[r2SCAN meta-GGA] La2Ni3AuGa4 (space group P-4m2): cell volume per atom = 18.2 Å³/atom
[r2SCAN meta-GGA] Ca(HSeO3)2·H2O (space group P-1): cell volume per atom = 11.7 Å³/atom
[r2SCAN meta-GGA] W2Mo6Cr (space group P-3m1): cell volume per atom = 15.3 Å³/atom
[r2SCAN meta-GGA] CaZn3Si2 (space group C2/m): cell volume per atom = 17.8 Å³/atom
[r²SCAN+rVV10] C7H11NOS (space group P-1): cell volume per atom = 8.4 Å³/atom [experimental value: volume 8.99 Å³/atom (292 K, diffraction)]
[r2SCAN meta-GGA] YPdSi (space group Pmmn): cell volume per atom = 18.7 Å³/atom
[r²SCAN+rVV10] AuInS2 (space group I-42m): cell volume per atom = 25.2 Å³/atom
[r2SCAN meta-GGA] Nb3VMn4 (space group P4/mmm): cell volume per atom = 14.4 Å³/atom
[r²SCAN+rVV10] Na2OsCl6 (space group R-3): cell volume per atom = 23.5 Å³/atom
[r2SCAN meta-GGA] ZrTiSbAs (space group P63mc): cell volume per atom = 20.8 Å³/atom
[r2SCAN meta-GGA] Ag5Zn5Ga2 (space group C2/m): cell volume per atom = 15.7 Å³/atom
[r²SCAN+rVV10] C30H26Cu3N4O10 (space group P-1): cell volume per atom = 9.5 Å³/atom
[r²SCAN+rVV10] Na4Ra3P4 (space group Immm): cell volume per atom = 27.1 Å³/atom
[r2SCAN meta-GGA] AgZnAsS3 (space group Cc): cell volume per atom = 21.0 Å³/atom
[r2SCAN meta-GGA] Zr2OS3 (space group C2/m): cell volume per atom = 18.9 Å³/atom
[r²SCAN+rVV10] Rb2CaBrCl3 (space group Immm): cell volume per atom = 34.6 Å³/atom